Calculated properties

SrTeO4 in P21/c / r²SCAN+rVV10 / average volume per atom: 15.0 Å3/atom [lab value: SrTeO4 (Pbcn): volume 15.40 Å³/atom (295 K, diffraction)]
thorium tin oxide (ThSn<sub>2</sub>O<sub>6</sub>) in C2/m / r2SCAN / average volume per atom: 14.5 Å3/atom
thallium cobalt fluoride (Tl<sub>2</sub>CoF<sub>5</sub>) in P4/mmm / r2SCAN / average volume per atom: 18.1 Å3/atom
cadmium zinc oxide (Cd<sub>2</sub>ZnO<sub>3</sub>) in Imm2 / r2SCAN / average volume per atom: 14.6 Å3/atom
silver copper indium sulfide (AgCuIn<sub>10</sub>S<sub>16</sub>) in P-4m2 / HSE06 / average volume per atom: 22.5 Å3/atom
pseudocubic Si3P4 in P-43m / r²SCANh / average volume per atom: 18.7 Å3/atom
Hf4NiIr in I422 / r2SCAN / average volume per atom: 18.7 Å3/atom
strontium scandium oxide (SrSc<sub>2</sub>O<sub>2</sub>) in I4/mmm / PBEsol / average volume per atom: 22.9 Å3/atom
ditantalum silicide (Ta<sub>2</sub>Si) in I4/mcm / r2SCAN / average volume per atom: 16.0 Å3/atom
NbRu<sub>6</sub>Al<sub>5</sub> intermetallic in Immm / r2SCAN / average volume per atom: 13.7 Å3/atom
Nb2WMo in Fm-3m / r2SCAN / average volume per atom: 16.7 Å3/atom
lanthanum bismuth oxide (La<sub>2</sub>Bi<sub>2</sub>O<sub>7</sub>) in Fd-3m / r2SCAN / average volume per atom: 15.8 Å3/atom
melilite-type Sr<sub>2</sub>MgGe<sub>2</sub>O<sub>7</sub> / r²SCAN+rVV10 / average volume per atom: 14.7 Å3/atom
hexagonal Li2O2 in P63/mmc / r2SCAN / average volume per atom: 8.0 Å3/atom [lab value: volume 8.47 Å³/atom (diffraction)]
calcium monophosphide (CaP) in Fm-3m / r2SCAN / average volume per atom: 25.1 Å3/atom
HfSiTe<sub>3</sub> in Pnma / r²SCAN+rVV10 / average volume per atom: 31.2 Å3/atom
lithium niobium oxide (LiNb<sub>10</sub>O<sub>18</sub>) in P2<sub>1</sub>/c / r²SCANh / average volume per atom: 12.2 Å3/atom
Pt<sub>2</sub>AsSe in P-6m2 / r²SCAN+rVV10 / average volume per atom: 18.1 Å3/atom
Hf<sub>3</sub>Ir intermetallic in I-42m / r²SCAN+rVV10 / average volume per atom: 19.9 Å3/atom
scandium zinc germanide (ScZn<sub>2</sub>Ge) in P4/mmm / r2SCAN / average volume per atom: 16.3 Å3/atom
half-Heusler ScRhTe / r2SCAN / average volume per atom: 20.6 Å3/atom
CdAlBiTe in R3m / B3LYP / average volume per atom: 35.1 Å3/atom
iron nickel arsenide (FeNiAs<sub>4</sub>) in P2<sub>1</sub>/c / r2SCAN / average volume per atom: 15.8 Å3/atom
Ca4Nb6O19 in I23 / r²SCAN+rVV10 / average volume per atom: 13.4 Å3/atom
FeIr2 in Immm / r2SCAN / average volume per atom: 13.6 Å3/atom
nickel hafnium nitride (NiHf<sub>2</sub>N<sub>2</sub>) in P-3m1 / r2SCAN / average volume per atom: 14.3 Å3/atom
In<sub>2</sub>GeSe in I-42d / HSE06 / average volume per atom: 29.7 Å3/atom
barium tantalum oxide (Ba<sub>3</sub>Ta<sub>2</sub>O<sub>8</sub>) in I4<sub>1</sub>/a / r2SCAN / average volume per atom: 15.9 Å3/atom
vanadium antimonide (V<sub>3</sub>Sb) in Pm-3m / r2SCAN / average volume per atom: 15.0 Å3/atom [lab value: V3Sb (Pm-3n): volume 15.07 Å³/atom (diffraction)]
cesium lithium niobium telluride (Cs<sub>2</sub>LiNbTe<sub>4</sub>) in Fddd / r²SCAN+rVV10 / average volume per atom: 40.6 Å3/atom
Th<sub>2</sub>HfB<sub>6</sub>C<sub>3</sub> in P6/mmm / r2SCAN / average volume per atom: 11.3 Å3/atom
ZrTi2Ga4 in I4/mmm / r2SCAN / average volume per atom: 16.5 Å3/atom